* Ni [Im-3m]: RPBE atomic volume 11.3 Å3/atom; vs experiment: Ni (Fm-3m): volume = 10.94 Å³/atom (diffraction)
* TiHf2SiO8 [I-4m2]: GGA-PBEsol cell length a 6.652 Å, unit-cell edge length c 6.147 Å, D_calc 6.848 g/cm^3, average distance from each atom to its closest neighbor 1.780 Å, shortest center-to-vertex distance in the Hf coordination polyhedron 2.063 Å, maximum first-shell bond length around hafnium 2.328 Å
* TaAlBa2O6 [P4/mmm]: GGA-PBEsol (remark: doubtful) effective mass of electrons 0.42 m0
* Nb2InCsO7 [P4/mmm]: SCAN theoretical direct gap E_g,dir 0.447 eV
* AlGa3O6 [Cm], uniaxial strain ∥ [001]: -1.5%: GGA-PBE effective mass of electrons 0.27 m0
* cubic HfO2: GGA-PBE theoretical E_g 3.82 eV; vs experiment: HfO2 (P21/c): band gap = 5.9 eV
* Zn7MgS6Se2 [P3m1], +3% biaxial strain parallel to (0001): r²SCAN harmonic mean of the directional hole effective masses 0.477 m0, strain energy 15.70 meV per atom, half-trace of the in-plane stress tensor (compression negative) 3.983 GPa
* MgPbSe2 [P3m1]: GGA-PBE harmonic mean of the directional hole effective masses 0.579 m0
* Al2YScO6 [I-42m]: DFT-LDA effective mass of electrons 1.03 m0
* Li3N [P6/mmm], +1% biaxial strain parallel to (0001): HSE theoretical E_g 1.93 eV; vs experiment: unstrained Li3N (P6/mmm): band gap = 2.2 eV (300 K)
* B2NP [P-6m2]: DFT-LDA theoretical direct gap E_g,dir 0.498 eV
* β-Si3N4, initial structure: P63: GGA-PBEsol (remark: doubtful: it includes the strain energy of another functional's geometry) energy difference ΔE with respect to the P63/m phase -0.02 meV per atom
* NiCoSi [F-43m]: GGA-PBEsol (remark: doubtful) magnetic moment per atom 0.47 μ_B/atom
* ZnHgSeTe [R3m]: r²SCAN atomic volume 29.0 Å3/atom
* MnCdTe2 [Cm], uniaxial strain ∥ [010]: -1.5%: PW91 magnetic moment per atom 0.00 μ_B/atom
* ZrHf3O8 [P-42m]: SevenNet-0 (machine-learned potential) ΔE_f -3.49 eV/atom
* Zn3Cd3Se2Te4 [P3m1], uniaxial strain ∥ [1-100]: +1%: GGA-PBE strain energy 0.416 meV per atom, longitudinal stress in uniaxial tension (+) or compression (−) 0.471 GPa
* YSc2Al2N5 [R3m]: GGA-PBEsol ΔE_f -1.63 eV/atom
* Bi2Mg2Yb [P-3m1], +1.2% biaxial strain parallel to (0001): GGA-PBE strain perpendicular to the (0001) plane -0.629 %
* SnGe2SiO8 [Cmm2]: r²SCAN ΔE_f -2.02 eV/atom
* Fe2YSi2 [I4/mmm]: vdW-DF-cx atomic volume 14.5 Å3/atom
* bulk Janus 3R-MoSSe: DFT-LDA theoretical direct gap E_g,dir 1.714 eV
* Co6FeMn [P4/mmm]: WC DOS within ~0.2 eV of E_F 1.550 states/eV per atom, DOS spin polarization near E_F -13.19 %, maximum local spin moment 2.514 Bohr magnetons
* ZrHfO4 [Pc], uniaxial strain ∥ [001]: +1.5%: GGA-PBEsol strain energy 1.427 meV per atom, longitudinal stress in uniaxial tension (+) or compression (−) 3.049 GPa